DFT results

| Compound | Symmetry | Method | Cell volume per atom [A^3/atom] | measured |
|---|---|---|---|---|
| BaIn2ZrN4 | I-42m, #121 | DFT-r2SCAN | 17.1 | - |
| Cu2BeO3 | Cmc21 | r2SCAN+U | 9.4 | - |
| SbBr4Cl5 | P-1, #2 | optB86b-vdW | 32.3 | - |
| LiZn3TaN4 | C2/m, #12 | DFT-r2SCAN | 11.6 | - |
| Ba2Ti5O9 | P4/mmm, #123 | DFT-PBEsol | 12.1 | - |
| Hf3MoAs6 | P21/m, #11 | r2SCAN+rVV10 | 19.4 | - |
| SbB2O3F3 | P-1, #2 | rev-vdW-DF2 | 12.5 | - |
| strontium carbide | Cmcm, #63 | DFT-r2SCAN | 16.6 | SrC2 (I4/mmm): volume = 19.09 Å³/atom (diffraction) |